First-principles data

## InGa3Te2Se2 (P1)
MACE-MPA-0+D3(BJ) (machine-learned potential) results
volume per atom: 28.5 Å³/atom

## orthorhombic CaInAlS4 (Cmcm), neutral H_i center, 28-atom cell, chemical potentials of the pure elements
DFT (PBEsol) results
defect formation energy: 0.82 eV

## tetragonal Y2CoAl (P4/mmm), (110) surface plane, slab thickness = 4.8 Å
WC results
remark: doubtful
spin polarization around the Fermi energy: -26.84 %

## monoclinic La4GaSb (C2/c), (100) surface plane, slab thickness = 8.2 Å
hybrid DFT (HSE06) results
theoretical energy band gap: 0.00 eV

## L12 Pt3Ag (Pm-3m), Li_Pt center, site fraction 1/24
DFT (r2SCAN) results
a: 3.962 Å
average distance from the dopant site to its 12 nearest neighbors: 2.776 Å
relative change in mean atomic volume: -0.412 %

## Ca3Pd2Ag (P4/mmm), Mg substituting for Ag, 1 in 4
DFT (r2SCAN) results
density of electronic states g(E) within roughly 0.4 eV on either side of the Fermi level: 0.385 states/eV per atom

## orthorhombic YCuS2 (Pnma), (100) surface plane, slab thickness = 6.6 Å
SOGGA results
ionization potential (IP): 5.28 eV

## tetragonal LaScRhSi2 (I-4m2), Sn_Si center, site fraction 1/10
DFT (r2SCAN) results
energy of substitution: 0.56 eV

## monoclinic SnBiSbTe4 (P2/m), nanosheet, layer count 2
DFT-LDA results
ionization potential (IP): 4.86 eV

## rhombohedral Cu4C4N4Se3S (R3m)
PET-OMat-S (machine-learned potential) results
volume per atom: 19.5 Å³/atom

## Pd2In3, (100)-oriented film, roughly 11 angstroms thick
hybrid DFT (HSE06) results
work function φ: 4.47 eV

## orthorhombic SrSnS3 (Cmcm)
CAM-B3LYP results
theoretical maximum bandgap in the neighbourhood of the Fermi energy: 3.704 eV
theoretical gap between the highest occupied and lowest unoccupied levels: 3.704 eV

## tetragonal Rh2ZnIn5 (P42/m), (001) surface plane, slab thickness = 10.7 Å
hybrid DFT (HSE06) results
density of electronic states g(E) within roughly 0.2 eV on either side of the Fermi level: 0.353 states/eV per atom

## tetragonal Nb5Mn (P4/mmm), (110) surface plane, slab thickness = 9.0 Å
DFT (r2SCAN) results
surface energy γ: 2.32 J/m²

## hexagonal MgPt2Ga (P63/mmc), neutral Pt_i center, periodic cell with 32 atoms
DFT (r2SCAN) results
density of electronic states g(E) within roughly 0.4 eV on either side of the Fermi level: 0.342 states/eV per atom

## orthorhombic In8GaBi2 (Immm)
DFT (r2SCAN) results
volume per atom: 27.7 Å³/atom

## cubic Hf4BC3 (Pm-3m), F_B center, site fraction 1/4
DFT (r2SCAN) results
energy of substitution: -4.43 eV

## KRb3AuBr2Cl (Pm)
HLE17 results
remark: doubtful
effective mass of electrons: 0.74 m_e

## triclinic Mg2Ta2O7 (P-1), (010) surface plane, slab thickness = 15.4 Å
TASK results
ionization potential (IP): 6.92 eV

## Ba2Sr2Ga12AlIn3 (I4mm)
DFT (PBEsol) results
remark: doubtful
density of electronic states g(E) within roughly 0.4 eV on either side of the Fermi level: 0.308 states/eV per atom

## monoclinic Cd4HgS2Te3 (Cm)
DFT (PBEsol) results
remark: doubtful: the gap is so narrow that the bands may be crossed or inverted
theoretical energy band gap: 0.14 eV

## orthorhombic CaGeO3 perovskite, (100) surface plane, slab thickness = 8.0 Å
DFT (r2SCAN) results
⟨dNN⟩: 1.928 Å
slab thickness between the outermost nuclei: 7.323 Å
closest atom–atom distance: 1.749 Å

## Y2Al3Si2 (C2/m)
DFT (r2SCAN) results
a: 10.17 Å
lattice constant b: 4.040 Å
c lattice constant: 6.610 Å
density: 3.925 g cm⁻³
⟨dNN⟩: 2.636 Å
conventional unit-cell parameter β: 101.2 °
measured: a = 10.22, b = 4.035, c = 6.617 Å (X-ray diffraction, on the paper's own axes)

## CuAlSTe (I212121), N substituting for S, 1 in 8
DFT (r2SCAN) results
a: 5.620 Å
lattice constant b: 5.718 Å
c lattice constant: 11.06 Å
average distance from the dopant site to its 4 nearest neighbors: 1.878 Å
relative change in mean atomic volume: -1.730 %

## tetragonal ZrRhAl2 (P4/mmm), Ga_Al center, site fraction 1/16
DFT (r2SCAN) results
a: 3.017 Å
c lattice constant: 7.064 Å
average distance from the dopant site to its 4 nearest neighbors: 2.623 Å
relative change in mean atomic volume: -0.055 %

## CaO (P63/mmc), (10-11) surface, 8.3 Å film
DFT (r2SCAN) results
ionization potential (IP): 5.39 eV

## tetragonal Fe2PtPdNi2 (P4/mmm)
EAM (force field) results
remark: doubtful: it relaxed to a cell whose proportions differ from the given one's by over 8%; without LO-TO splitting
maximum zone-center phonon frequency (no LO-TO splitting): 280 cm-1

## LuPO4 (I41/a), neutral Li interstitial, 24-atom cell, from the pure elements
DFT (r2SCAN) results
defect formation energy: 3.12 eV

## monoclinic Ca3Zn2Si4 (C2/m), (010) surface plane, slab thickness = 4.1 Å
hybrid DFT (HSE06) results
theoretical energy band gap: 0.00 eV

## monoclinic ZrTa3Ir4Si4 (Pm), Mo_Ta center (next to 6 Ir, 5 Si and 4 Ta), site fraction 1/6
DFT (r2SCAN) results
density of electronic states g(E) within roughly 0.4 eV on either side of the Fermi level: 0.358 states/eV per atom

## tetragonal Ba2CaAu (P4/mmm), Zn_Au center, site fraction 1/8
DFT (r2SCAN) results
density of electronic states g(E) within roughly 0.4 eV on either side of the Fermi level: 0.982 states/eV per atom

## tetragonal BaLaAu4 (I-4m2), (100) surface plane, slab thickness = 8.4 Å
HISS results
theoretical energy band gap: 0.00 eV